Computed values

* tetragonal LiNbPt$_{2}$ [P4/mmm]: r2SCAN meta-GGA formation energy -0.69 eV atom⁻¹
* rhombohedral Hf$_{2}$NiPtSi$_{2}$ [R3m], constrained to the Ti$_{2}$PtNiSi$_{2}$ lattice: r2SCAN meta-GGA bulk modulus B 257 GPa
* tetragonal Al$_{2}$BaO$_{6}$Zr [P4/mmm]: HSE06 hybrid DFT calculated E$_{g}$ (direct) 3.485 eV
* tetragonal BLiSe$_{2}$ [I$\bar{4}$2d]: DD-r2SCANH optical absorption threshold at 10 per micron 5.028 eV, 589 nm reflectivity 17.45 %, real refractive index (589 nm) 2.435, Im(ñ) at 589 nm 0.000, real refractive index (193 nm) 3.105, Im(ñ) at 193 nm 1.576
* hexagonal SeZn [P6$_{3}$/mmc]: DFT (PBEsol) formation energy -0.40 eV atom⁻¹; vs experimental value: SeZn (F-43m): formation enthalpy = -159.1 kJ/mol (298 K)
* monoclinic ordered Ge$_{0.5}$Sn$_{0.5}$Te$_{0.25}$S$_{0.25}$Se$_{0.5}$ [Cm]: DFT-LDA calculated E$_{g}$ (direct) 0.494 eV
* Ta2WZrSe8 [P-6m2]: rev-vdW-DF2 mean density of states in a window of roughly ±0.4 eV centred on E$_{F}$ 0.472 states/eV per atom
* rhombohedral Al$_{6}$Si$_{5}$ [R$\bar{3}$c], constrained to the Al$_{6}$Ge$_{5}$ lattice: r2SCAN meta-GGA calculated bandgap 0.75 eV
* trigonal GaInNSb [P3m1], at 12 GPa: optB88-vdW mean density of states in a window of roughly ±0.2 eV centred on E$_{F}$ 0.277 states/eV per atom
* bcc Al: SCAN mean density of states in a window of roughly ±0.2 eV centred on E$_{F}$ 0.417 states/eV per atom, Fermi velocity averaged over the Fermi surface 16.50 10⁵ m/s
* cubic GaSb [Pa$\bar{3}$], (111) in-plane biaxial strain of +0.8%: DFT (PBEsol) V/N 26.3 Å³ per atom
* cubic BiNaO$_{6}$PbTi [F$\bar{4}$3m]: DFT (PBEsol) (remark: without LO-TO splitting) top zone-centre optical mode 791 1/cm
* monoclinic AsS$_{2}$ [C2/m]: rev-vdW-DF2 hole effective mass (harmonic mean over directions) 0.432 m₀
* Co3Ni [P-6m2], +0.5% biaxial strain in the (0001) plane: MEAM (force field) V/N 11.1 Å³ per atom
* tetragonal Ag$_{2}$Cr [I4/mmm]: HSE06 hybrid DFT formation energy 0.15 eV atom⁻¹
* monoclinic Ca$_{5}$MgSTe$_{5}$ [Cm], (100) in-plane biaxial strain of +0.75%: HSE06 hybrid DFT calculated bandgap 2.40 eV
* cubic HfMn$_{4}$Zn [F$\bar{4}$3m]: r2SCAN meta-GGA density 10.09 g cm⁻³, average nearest-neighbor distance 2.505 Å, lattice parameter a 6.732 Å, average distance from the Mn site to its 6 nearest neighbors 2.380 Å
* monoclinic Ag$_{2}$NiSn$_{4}$ [C2/m]: DFT (PBEsol) bulk modulus B 83 GPa
* Sc2LiCu2 [I4/mmm]: MACE-MPA-0 (machine-learned potential) minimum optical phonon frequency ω$_{min}$ at the Γ point (imaginary modes negative) 95.36 1/cm
* Ti5Pt4NiGe5 [R3m]: HSE06 hybrid DFT calculated bandgap 1.22 eV
* Pb2Sn2SeS3 [I4/mmm]: HSE06 hybrid DFT calculated bandgap 0.00 eV
* monoclinic C$_{5}$H$_{13}$O$_{3}$P [P2$_{1}$/c], at 2 GPa: r2SCAN+D3(BJ) V/N 7.5 Å³ per atom; vs experimental value: C5H13O3P (P21/c) at ambient pressure: volume = 8.98 Å³/atom (100 K, diffraction)
* hexagonal ClHfI$_{3}$ [P6$_{3}$mc]: HSE06+D3 V/N 49.3 Å³ per atom
* tetragonal CrF$_{2}$Sn$_{2}$Te$_{2}$ [P$\bar{4}$m2], (001) in-plane biaxial strain of +4.5%: HSE06 hybrid DFT (remark: not the ground state) net magnetic moment μ 0.00 μB/atom
* Sr4Sn3Si [Pmm2], +1.5% uniaxial strain along [001]: DFT (PBEsol) mean density of states in a window of roughly ±0.2 eV centred on E$_{F}$ 0.461 states/eV per atom, E$_{strained}$ − E$_{unstrained}$ 1.345 meV atom⁻¹, uniaxial normal stress (compression negative) 0.871 GPa
* monoclinic Cd$_{5}$HgS$_{3}$Te$_{3}$ [Cm], (001) in-plane biaxial strain of +0.8%: LAK conduction-band effective mass 0.11 m₀
* trigonal O$_{6}$SnSrTe [P312]: G0W0+BSE ground-state direct-exciton binding energy 1.022 eV, n at 589 nm including e–h interaction 1.848
* trigonal S$_{4}$Te$_{2}$Ti$_{3}$ [P3m1]: optB88-vdW mean density of states in a window of roughly ±0.2 eV centred on E$_{F}$ 0.395 states/eV per atom
* Cd2GeO4 [I-42d]: DFT (PBEsol) formation energy -1.38 eV atom⁻¹
* orthorhombic Fe$_{8}$MnNi$_{3}$ [Pmmm], at 5 GPa: DFT (PBEsol) mean density of states in a window of roughly ±0.4 eV centred on E$_{F}$ 1.142 states/eV per atom, DOS spin polarization near E$_{F}$ -28.16 %, largest on-site spin moment 2.823 μB
* triclinic C$_{6}$H$_{8}$B$_{2}$O$_{4}$ [P$\bar{1}$], (010) in-plane biaxial strain of -1.2%: rVV10 E$_{strained}$ − E$_{unstrained}$ 0.284 meV atom⁻¹, half-trace of the in-plane stress tensor (compression negative) -0.456 GPa
* triclinic O$_{8}$P$_{2}$Zn$_{3}$ [P$\bar{1}$]: r2SCAN meta-GGA V/N 11.2 Å³ per atom; vs experimental value: O8P2Zn3 (C2/c): volume = 12.80 Å³/atom (diffraction)